Computed values

PET-MAD-S 1.6 (machine-learned potential) predicts that trigonal YIn2N3 in P-3m1 has a volume per atom of 13.2 Å³/atom.
PBE+D3(BJ) gives Al4Se3Te3 in P2/m (-0.75% biaxial strain in the (001) plane) a volume per atom of 23.6 Å³/atom.
SevenNet-0 (machine-learned potential) predicts that GaAlO3 in R32 (R32 order with 75% unlike pairs) has a volume per atom of 9.4 Å³/atom.
As measured, ScBiO3 (C2) has a volume of 13.73 Å³/atom (diffraction). DFT-PBE gives rhombohedral ScBiO3 in R3c a volume per atom of 14.1 Å³/atom.